compound  space group  case  functional  remark  result  expt.
InGa2P2As  Imm2  -  PBEsol  -  volume 22.6 Å³/atom  -
SrNbO3  Imma  -  r2SCAN  doubtful: it includes the strain energy of another functional's geometry  relative energy E_rel (reference: Pm-3m structure) -5.73 meV per atom  -
titanium orthosilicate  F-43m  -  PBEsol  -  isotropic Poisson ratio (VRH) 0.397; speed of sound (longitudinal, polycrystalline) 8.970 km/s; isotropic aggregate VS 3.707 km/s; elastic Debye temperature θD 455.8 K  -
rhombohedral potassium niobate  -  -  GW (G0W0@PBE)  -  computed E_gap 3.85 eV  -
ZrSi3C2Ge2  P3m1  at 10 GPa  PBEsol  -  a-axis length 3.032 Å; c 13.82 Å; volumetric mass density 5.205 g/cc; mean nearest-neighbor separation 2.087 Å; shortest Zr–X distance (X in the first shell) 2.598 Å; longest center-to-vertex distance in the Zr coordination polyhedron 3.032 Å  -
AlInMgO4  Imma  -  r2SCAN  -  enthalpy of formation -2.67 eV atom⁻¹  -
Ca2SeSO6  Pmn2_1  +1.2% biaxial strain in the (001) plane  PBEsol  -  computed min. direct gap 4.247 eV  -
α-Si3N4  P31c  -  RPBE  -  hole effective mass (harmonic mean over directions) 1.425 m0  -
Bi4Te2Se  R-3m  +1.6% uniaxial strain along [1-100]  PBE+D3(BJ)  -  frequency of the lowest Γ-point optical mode (negative values denote imaginary frequencies) 30.26 cm^-1  -
tungsten(VI) oxide  Pm-3m  -1% uniaxial strain along [110]  r2SCAN  -  volume 13.7 Å³/atom  unstrained WO3 (P21/c): volume 13.24 Å³/atom (diffraction)
KMgAs  P4/nmm  -  RPBE  -  compression modulus 23 GPa  -
zinc silicon nitride  P-6m2  on the lattice of ZnGeN2  rev-vdW-DF2  -  DOS within ~0.2 eV of EF 0.360 states/eV per atom; Fermi-surface average of vF 3.669 10⁵ m/s  -
AlYN2  Pm  -  PET-OMat-S (machine-learned potential)  -  volume 12.2 Å³/atom  -
Ag7Li  Fm-3m  +1.6% uniaxial strain along [110]  GFN1-xTB (tight binding)  -  strain energy Es 0.760 meV per atom; uniaxial stress σ (positive in tension) 0.826 GPa  -
Ta3HfO8  R-3  at 4.5 GPa  PBEsol  -  DOS within ~0.4 eV of EF 0.623 states/eV per atom  -
Ru2PbSrO6  Imm2  -  PBE  -  DOS within ~0.2 eV of EF 0.479 states/eV per atom; spin polarisation near the Fermi level -34.90 %; highest spin moment of any atom 1.277 μ_B  -